Within DFT (r2SCAN), a neutral H monovacancy in monoclinic KH2N (P21/m, no. 11) (32-atom supercell) (remark: doubtful) is found to have a largest atomic spin magnetic moment of 0.606 μ_B.
Within r2SCAN+rVV10, a nanosheet of brucite-type H2NiO2 (1 monolayer) is found to have a largest atomic spin magnetic moment of 1.685 μ_B.
Within rev-vdW-DF2, a nanosheet of rhombohedral Cr2F3Cl3 (R3, no. 146) (1 monolayer) is found to have a largest atomic spin magnetic moment of 2.836 μ_B.
tetragonal Ni4MnCu3 (I4/mmm, no. 139) was studied in DFT (r2SCAN), where its largest atomic spin magnetic moment equals 3.671 μ_B.
rhombohedral chromium(III) fluoride (CrF3) (R-3c, no. 167) was studied in DFT-PBEsol, where its largest atomic spin magnetic moment equals 2.373 μ_B. Experimentally, it has an ordered moment of 3 μB (for Cr, 4.2 K).
trigonal nickel gallium sulfide (NiGa2S4) (P-3m1, no. 164) was studied in r2SCAN+D3(BJ) (remark: not the ground state), where its largest atomic spin magnetic moment equals 1.385 μ_B.
Within LDA+U, orthorhombic CrGaS2Br2 (Pmm2, no. 25) is found to have a largest atomic spin magnetic moment of 2.931 μ_B.
MnNiTi2O6 (R3) was studied in DFT-PBE, where its largest atomic spin magnetic moment equals 4.225 μ_B.
A neutral P vacancy (site 5 of 6) in In3Ga2AlP6 (P3m1) (36-atom cell) was studied in DFT (r2SCAN), where its largest atomic spin magnetic moment equals 0.122 μ_B.
Within PBEsol+U, rokühnite (H4FeO2Cl2) is found to have a largest atomic spin magnetic moment of 3.732 μ_B.
A neutral F monovacancy (next to 1 Sn) in trigonal Tl4GeSnF12 (P-3m1, no. 164) (36-atom supercell) was studied in DFT (LDA) (remark: doubtful), where its largest atomic spin magnetic moment equals 0.094 μ_B.
Within PBE+D3(BJ), a sheet of TbLaTe6 (Amm2) (1 layer) (remark: not the ground state) is found to have a largest atomic spin magnetic moment of 5.849 μ_B.
Within DFT-PBE, rhombohedral CdMnO2 (R-3m, no. 166) (remark: not the ground state) is found to have a largest atomic spin magnetic moment of 4.400 μ_B.
Within DFT (r2SCAN), the (11-20) O3-NaRuO2 surface (film 4.7 angstroms in thickness) is found to have a largest atomic spin magnetic moment of 1.420 μ_B.
The (001) surface of LiCu2F5 (Cmcm) (14.6 Å film) was studied in DFT (r2SCAN), where its largest atomic spin magnetic moment equals 0.767 μ_B.
Within MS2, orthorhombic TiTaO4 (Cmmm, no. 65) is found to have a largest atomic spin magnetic moment of 0.462 μ_B.
the (010) orthorhombic Na2MnCl4 surface (Pbam, no. 55) (film 12.0 angstroms in thickness) was studied in DFT-PBE, where its largest atomic spin magnetic moment equals 4.323 μ_B.
Within DFT-PBE, the (110) orthorhombic NiCuO4 surface (Imma, no. 74) (film 4.0 angstroms in thickness) is found to have a largest atomic spin magnetic moment of 0.344 μ_B.
Within DFT-PBEsol, the (11-20) rhombohedral EuSrAsI surface (R3m, no. 160) (film 8.9 angstroms in thickness) is found to have a largest atomic spin magnetic moment of 6.675 μ_B.
tetragonal H4Pb2CuO4Br2 (P4mm, no. 99) was studied in PBE+U, where its largest atomic spin magnetic moment equals 0.704 μ_B.
Within DFT (LDA), tetragonal CeAsS (P4/nmm, no. 129) is found to have a largest atomic spin magnetic moment of 0.570 μ_B.
Within DFT (LDA), monoclinic nickel phosphorus trisulfide (NiPS3) (C2/m, no. 12) is found to have a largest atomic spin magnetic moment of 0.953 μ_B. In experiments on it, the ordered moment is 1.05 μB (monoclinic layered honeycomb, for Ni, quoted from earlier experiment).
Within DFT-PBEsol, a (001)-oriented surface of tetragonal cobalt(II) fluoride (CoF2) (P42/mnm, no. 136) (film 4.8 angstroms in thickness) is found to have a largest atomic spin magnetic moment of 2.671 μ_B.
the (001) rutile-type manganese(II) fluoride surface (film 8.3 angstroms in thickness) was studied in PBEsol+U (remark: not the ground state), where its largest atomic spin magnetic moment equals 4.770 μ_B.
Within MS2, a nanosheet of rhombohedral NiClI (R3m, no. 160) (2-layer-thick film) is found to have a largest atomic spin magnetic moment of 1.520 μ_B.
triclinic Al13In2GeP12As4 (P1, no. 1) was studied in DFT-PBE (remark: doubtful), where its largest atomic spin magnetic moment equals 0.014 μ_B.
Within DFT-PBE, a Sb-for-Te substitution (next to 6 Pb) in cubic EuPb3Te4 (Pm-3m, no. 221) (12.5% Sb-doped) is found to have a largest atomic spin magnetic moment of 6.508 μ_B.
O substituting for F in Cs2TiF6 (P-3m1) (8.33% O) was studied in DFT-PBEsol (remark: doubtful), where its largest atomic spin magnetic moment equals 0.751 μ_B.
Within DFT (LDA), copper aluminate spinel is found to have a largest atomic spin magnetic moment of 0.622 μ_B.
Within hybrid DFT (HSE06), tetragonal Li2FeTe2 (P-4m2, no. 115) (remark: not the ground state) is found to have a largest atomic spin magnetic moment of 3.593 μ_B.
A Nb-for-Zr substitution (site 2 of 2) in tetragonal ordered Hf0.25Zr0.75O2 (P-4m2, no. 115) (1 out of 12) was studied in DFT-PBE (remark: doubtful), where its largest atomic spin magnetic moment equals 0.728 μ_B.
The (11-20) surface of LiCrPBr (P3m1) (5.3 Å film) was studied in DFT-PBEsol, where its largest atomic spin magnetic moment equals 3.193 μ_B.